DFT-PBE gives a neutral Te-on-Sb antisite (next to 6 Se) in a sheet of Sb3GaSe4Te2 (20-atom cell) a height between the outermost atoms of 8.123 Å, a mean outward shift of the defect site's first shell of neighbours of -0.025 Å and a largest shift of a host atom of 0.226 Å.
DFT (LDA) gives NaMnFeAs2 (sodium manganese iron arsenide) (space group Cmme, #67) a net moment of 0.53 μB/atom.
PW91 gives PdPtSe4O10 (space group P-1, #2) (remark: doubtful: it includes the strain energy of another functional's geometry) an energy of mixing from PtSe2O5 and PdSe2O5 in the C2/c structure of -0.818 meV/atom.
DFT-PBEsol predicts that Cu3Ti-type Cu3Sn has a volume of 13.9 Å³/atom. In the lab, it shows a volume of 14.05 Å³/atom (diffraction).
PBE+D3(BJ) gives PtSeTe (space group P3m1, #156) a lattice constant a of 3.923 Å, a lattice constant c of 4.900 Å, a density of 10.21 g/cm³, a mean distance to the nearest neighbour of 2.610 Å and a mean distance from Te to its 3 nearest neighbours of 2.656 Å.
PBE+D3(BJ) predicts that Sn3S5Se (space group P3m1, #156) has an elastic constant C13 of 14.11 GPa, an elastic constant C33 of 29.91 GPa and an elastic constant C44 of 11.16 GPa.
DFT (LDA) predicts that B2 MgAg (space group Pm-3m, #221) has a bulk modulus of 82 GPa. Experiment gives it a bulk modulus of 67.6 GPa (beta', single crystal, 150 K, from single-crystal elastic constants).
GFN1-xTB (tight binding) predicts that SnGeSi10 (space group P1, #1) has a calculated band gap of 0.32 eV.
DFT-r2SCAN gives a film, in (001) orientation, of W-Mo compound WMo2 (about 13 Å thick ({110} on the underlying cubic axes), with Ru for the outermost Mo) a work function of 4.55 eV.
DFT-PBEsol predicts that a (010)-oriented surface of Hf-Nb compound Hf2Nb3 (space group Fmmm, #69) (7.4 Å film) has a work function of 4.04 eV.
WC gives AgGaTe2 (space group I-42d) a calculated band gap of 0.24 eV. Measurements on it find a band gap of 1.32 eV (chalcopyrite, 298 K, direct).
DFT (LDA) gives YSc2Al2GaN6 (space group C2, #5) (remark: doubtful: it includes the strain energy of another functional's geometry) an energy of mixing from YSc4GaN6 and YAl4GaN6 in the C2 structure of 58.04 meV/atom.
DFT-PBE predicts that a (110)-oriented surface of HfCoSi (hafnium cobalt silicide) (space group F-43m, #216) (6.1 Å film) has a surface energy of 1.80 J/m2.
GLLB-SC predicts that Mg3Cd3S3Te2Se (space group P31m, #157) has a calculated band gap of 2.12 eV.
DFT-PBEsol gives SnGeSi (space group P3m1, #156) an energy of formation of 0.11 eV/atom.
PBE+D3(BJ) predicts that Ga4TeSSe2 (space group P3m1, #156) has an energy of formation of -0.50 eV/atom.
DFT-PBEsol predicts that a (001)-oriented surface of BaAg2TiSe4 (barium silver titanium selenide) (space group I222, #23) (4.2 Å film) has an ionization energy of 5.63 eV.
DFT-r2SCAN gives the KAg2AsO4 (100) surface (space group I-42m, #121) (8.8 Å film) an electron affinity of 4.40 eV.
PBE0@PBE predicts that a film, in (001) orientation, of ZrGeO4 (about 10 Å thick, with Se for the outermost O) has an electron affinity of 3.55 eV.
HSE06@PBE gives Sn3ZnO4 (tin zinc oxide) (space group Pmm2, #25) a calculated smallest direct gap of 2.286 eV.
PET-MAD-S 1.6 (machine-learned potential) predicts that Sn substituting for Nb in Hf5NbC6 (space group P-3m1) (1 in 4) has a substitution energy of 4.44 eV.
PBE+D3(BJ) gives a neutral Te vacancy in NbWSe3Te (space group P3m1) (24-atom cell) (remark: doubtful) a density of states within about 0.4 eV of the Fermi level of 0.295 states/eV per atom.
PBE+D3(BJ) gives a two-dimensional structure of Sn3S2Se4 (space group Cm, #8) (2 layers) (remark: doubtful) an ionization energy of 6.11 eV.
PBE+D3(BJ) gives a sheet of SbP2 (space group P21/m) (1 layer) a calculated band gap of 0.00 eV.